Simulation summary

With r2SCAN meta-GGA, we obtain for Zn2CuPt3Mg3 (space group P-62m) an absorption cross section per unit volume of a small sphere in water from 400 to 700 nm of 19 μm²/μm³ and an absorption cross section per unit volume of a small sphere in water from 700 to 1350 nm of 5.3 μm²/μm³.
With HSE06 hybrid DFT, we obtain for PaCmO4 (space group R-3m) a calculated direct band gap of 3.99 eV and a calculated Eg (with SOC) of 3.50 eV.
With r2SCAN meta-GGA, we obtain for Ga2SrBa2O6 (space group I4/mmm) a Pugh's ratio B/G of 2.08, a longitudinal speed of sound of 5.48 km s⁻¹, a transverse acoustic velocity of 2.97 km s⁻¹, an average sound velocity of 3.31 km s⁻¹, a ΘD of 403 K and a κph,min of 1.1 W/(m K).
With r2SCAN+rVV10, we obtain for Mo3Te2S4 (space group P3m1) a free-carrier plasma frequency of 0.58 eV, an RMS Fermi velocity of 1.75 ×10⁵ m/s, a ρλ of 281 ×10⁻¹⁶ Ω m², a smallest principal plasma frequency of 0.00 eV, a maximum plasma energy ħω_p of 0.71 eV and a product of resistivity and electron mean free path along the most favourable axis of 187 ×10⁻¹⁶ Ω m².
Calculations on Zr6Sb2N (space group C2/m) with r2SCAN meta-GGA yield a N 2p PDOS per atom integrated over occupied states of 4.1 and a DOS-weighted average of E − EF over occupied N 2p states of -4.86 eV.
With r2SCAN meta-GGA, we obtain for Ir5RuV6 (space group Cmmm) an average volume per atom of 14 Å³ per atom.
Calculations on β-V2O5 (space group P21/m) with r2SCAN+rVV10 yield an elastic tensor component C11 of 197 GPa, an elastic tensor component C12 of 70.0 GPa, an elastic tensor component C13 of 17.6 GPa, an elastic tensor component C22 of 284 GPa, an elastic tensor component C23 of 39.5 GPa and an elastic tensor component C33 of 49.0 GPa.
Calculations on TiTa2Ir (space group Ama2) with r2SCAN meta-GGA yield a calculated E_gap of 0.0 eV.
Calculations on Pu2UTl2Se6 (space group C2/m) with r2SCAN+rVV10 yield a net magnetic moment μ of 1.1 Bohr magnetons per atom.
Calculations on Ga4Pt2CaBa (space group Amm2) with r2SCAN meta-GGA yield an average QTAIM atomic volume of Ba of 25.8 Å3, an average QTAIM atomic volume of Ca of 15.5 Å3, an average QTAIM atomic volume of Pt of 26.2 Å3 and an average QTAIM atomic volume of Ga of 20.4 Å3.
Calculations on Cu2RuZr3 (space group P-3m1) with r2SCAN meta-GGA yield a real part ε1 of the complex permittivity for 633 nm light of -5.0 and an imaginary part of the dielectric function at 633 nm of 18.
Calculations on Mn3WHf2 (space group R-3m) with r2SCAN meta-GGA yield a volume scaling exponent of the magnetic moment of 2.14 and a bulk modulus −V(∂P/∂V) of 169 GPa.
With r2SCAN+U+rVV10, we obtain for MoZnF6 (space group C2/m) an average volume per atom of 13 Å³ per atom.
Calculations on Al2Au2Ba3 (space group Immm) with r2SCAN meta-GGA yield a formation energy of -0.5 eV/atom.
Calculations on C7H11N3O2S (space group P-1) with HSE06 hybrid DFT yield a calculated direct band gap of 3.28 eV and a calculated Eg (with SOC) of 3.24 eV.
Calculations on CsLi2N3H6 (space group Cmcm) with r2SCAN+rVV10 yield an average volume per atom of 11 Å³ per atom. As measured, it has a volume of 11.04 Å³/atom (diffraction).
With r2SCAN+U shifted to the HSE06 gap, we obtain for MoScSr2O6 (space group P21/c) a calculated absorption threshold measured from the band-gap energy of 0.64 eV, an optical absorption edge at 10 μm⁻¹ (direct transitions only) of 1.85 eV, a linear absorption coefficient (direct transitions, 589 nm) of 12 per μm and a maximum theoretical PV efficiency for a 0.5-micrometer-thick absorber (direct absorption only) of 12.0 %.
Calculations on CdS2O3·2H2O (space group P21/c) with r2SCAN+rVV10 yield an elastic tensor component C46 of 0.8 GPa.
With HSE06 hybrid DFT, we obtain for TiPtSr2O6 (space group P21/c) a calculated direct band gap of 2.65 eV, a calculated Eg (with SOC) of 2.55 eV and a calculated minimum vertical band gap in the presence of SOC of 2.58 eV.
With r2SCAN meta-GGA, we obtain for hexagonal NiMnGe an average QTAIM atomic volume of Mn of 10.9 Å3, an average QTAIM atomic volume of Ni of 12.8 Å3 and an average QTAIM atomic volume of Ge of 15.6 Å3.
Calculations on Pu2Ac2O7 (space group Fd-3m) with r2SCAN meta-GGA yield a net magnetic moment μ of 0.4 Bohr magnetons per atom.
With r2SCAN meta-GGA, we obtain for AlCu2BS4 (space group I-4) a hole effective mass in the ab plane of 1.6 m0 and a c-axis hole effective mass of 1.2 m0.
With r2SCAN meta-GGA, we obtain for AlNb3C (space group Cmcm) a density of states at the Fermi energy of 0.41 per eV per atom.
With r2SCAN meta-GGA, we obtain for Pt3Pd4 (space group C2/m) a Fermi-level DOS projected onto Pd 4d orbitals (per eV per Pd atom) of 1.15 and a Fermi-level DOS projected onto Pt 5d orbitals (per eV per Pt atom) of 1.34.